First-principles data

Cd1 S2 Sn1 (P4/mmm, No. 123) by MACE-MPA-0 (machine-learned potential) -> volume 22.9 Å³/atom
HgZn2SeTe2 (P3m1), -3.6% biaxial strain in the (0001) plane, other dimensions held by Stillinger-Weber (force field) -> lowest optical phonon at the zone centre (negative if imaginary) 40.98 cm⁻¹
Ge1 S1 Se1 (C2/m, No. 12) by r²SCAN+D3(BJ) -> energy of formation -0.25 eV/atom
Ge3 N8 Zr3 (R3, No. 146) by SevenNet-0 (machine-learned potential) (remark: without LO-TO splitting) -> top optical phonon 758 cm-1
Pb10 S9 Se1 (C2/m, No. 12), +1.5% uniaxial strain along [001] by PBEsol -> volume 26.1 Å³/atom
Zr2Nb3C2N3 (Cm), +3% uniaxial strain along [100] by PBEsol -> calculated band gap 0.00 eV
CsAgO (I4/mmm), started as I4/mmm by SevenNet-l3i5 (machine-learned potential) -> volume 28.7 Å³/atom; vs experiment: volume 26.96 Å³/atom (diffraction)
TaNbCo6Al4 (Pmm2) by PBE -> density 7.955 g/cm³, mean distance to the nearest neighbour 2.541 Å, lattice constant a 2.959 Å, lattice constant b 5.878 Å, lattice constant c 8.825 Å, mean distance from the Nb site to its 14 nearest neighbours 2.734 Å
La2ScTiO6 (P4/mmm), at 3 GPa by PBE -> change in volume -1.737 %
Bi1 Nb1 (I4₁md, No. 109), -1.6% biaxial strain in the (001) plane by LDA -> energy relative to the unstrained cell 7.052 meV/atom, mean in-plane stress, positive in tension -2.738 GPa
B2 Co3 Pd1 (Fmm2, No. 42), +1.5% uniaxial strain along [001] by PET-OMat-S (machine-learned potential) -> volume 9.6 Å³/atom
CsCl-type RuTa by r²SCAN -> density of states within about 0.2 eV of the Fermi level 1.479 states/eV per atom, mean Fermi velocity 3.466 10⁵ m/s
Hg1 S2 Zn1 (P3m1, No. 156) by PET-MAD-S 1.6 (machine-learned potential) -> lowest optical phonon at the zone centre (negative if imaginary) 37.71 cm⁻¹
Au1 In1 Li4 Pb2 (R3̄m, No. 166) by PBE -> volume 19.5 Å³/atom
vacancy-ordered double perovskite Rb2SnBr6 (Fm-3m) by PBEsol -> volume 33.5 Å³/atom
Zr4Cr2C3N3 (P4mm), spins alternating (100) planes by LDA (remark: doubtful: the run may have ended in a false, metastable or unconverged electronic or spin state) -> net moment 0.00 μB/atom